First-principles data

3R-MoS2 in R3m, +3% uniaxial strain along [0001] | DSH | calculated E_gap: 1.65 eV
tetragonal InZrTi in I4mm, with the lattice vectors of ScZrIn | HSE06 | calculated E_gap: 0.00 eV
rhombohedral S, under 2 GPa pressure | GLLB-SC | calculated E_gap: 3.28 eV [experimental value: S (orthorhombic, Fddd) at ambient pressure: band gap = 2.6 eV]
hexagonal V2NSb in P63/mmc | LDA | calculated E_gap: 0.00 eV
tetragonal ordered CdSe0.25Te0.75 in P4/mmm | HSE06 | calculated E_gap: 0.00 eV
tetragonal MgAgCsTe2 in I-4m2, +3% strain applied along the [100] axis | v2-sregTM | calculated E_gap: 1.83 eV
monoclinic NbAlO4, biaxially strained by -2% in the (001) plane | LDA | calculated E_gap: 3.44 eV
PtTe2 in P-3m1 | vdW-DF2 | calculated E_gap: 0.00 eV [experimental value: PtTe2 (layered 1T, P-3m1): band gap = 0.5 eV (monolayer, scanning tunneling spectroscopy)]
Ni3Ga2Al in P4/mmm | HSE06 | calculated E_gap: 0.00 eV
PbBiO2F in P21/m, +1.5% uniaxial strain along [001] | r2SCAN | calculated E_gap: 2.69 eV
cubic PbSi7C8 in F-43m | HSE12 | calculated E_gap: 2.55 eV
orthorhombic Lu2S3 in Fddd, with the lattice vectors of Y2S3 | HSE06 | calculated E_gap: 2.81 eV [experimental value: unstrained Lu2S3 (R-3c): band gap = 3.2 eV]
cubic SnCd in Pm-3m, with the lattice vectors of InSn | r2SCAN | calculated E_gap: 0.00 eV
monoclinic Ca4Sr2Te5Se in C2/m | r²SCAN+D3(BJ) | calculated E_gap: 2.01 eV
Ca4Cu3AuGa2 in Cm, +1% biaxial strain in the (001) plane | HSE06 | calculated E_gap: 0.00 eV
orthorhombic ScMgB4 in Pmmm, 1/1 superlattice | LDA | calculated E_gap: 0.00 eV
tetragonal PtRh2Ru in P4/mmm | r2SCAN | calculated E_gap: 0.00 eV
tetragonal PbMg2SiP4 in I-4 | HISS | calculated E_gap: 2.00 eV
tetragonal ZnAg3La4 in P4/mmm, under 4 GPa pressure | HSE06 | calculated E_gap: 0.00 eV
rhombohedral HfCuLiBr6 in R3, +2.25% [1-100]/[0001] shear strain | r²SCAN+D3(BJ) | calculated E_gap: 2.09 eV
B2Ga2Al3Sb7 in R3m | PBEsol | calculated E_gap: 0.00 eV
scheelite-type VYO4 | HSEsol | calculated E_gap: 4.28 eV [experimental value: VYO4 (I41/amd): band gap = 3.8 eV]
monoclinic Al2Ga3InAs6 in Cm | HSE06 | calculated E_gap: 1.34 eV
Ti2CuSn in P4/mmm | HSE12s | calculated E_gap: 0.00 eV
tetragonal AlCd2AgS4 in I-42m, with the lattice vectors of AgHg2AlS4 | HSE06 | calculated E_gap: 2.45 eV
Ag2YInI6 in R3 | LDA | calculated E_gap: 1.71 eV
Ni3Sn-type Al3La in P63/mmc | r2SCAN | calculated E_gap: 0.00 eV
cubic Cu4TiMg in F-43m, with the lattice vectors of MgHfCu4 | optPBE-vdW | calculated E_gap: 0.00 eV
HfZrTiTeO5 in P1 | DD-RSH-CAM | calculated E_gap: 3.27 eV
monoclinic VNbMgO2F8 in Cm, +2.4% strain applied along the [100] axis | DD-PBE0 | calculated E_gap: 7.66 eV
monoclinic ordered Cu2HgSi0.5Ge0.5S4 in Pm | PBEsol+U | calculated E_gap: 0.58 eV
In3AlP4 in Pm | revPBE0 | calculated E_gap: 2.63 eV [experimental value: In3AlP4 (alloy, P63mc): band gap = 2.05 eV (nanostructure, 300 K, cathodoluminescence)]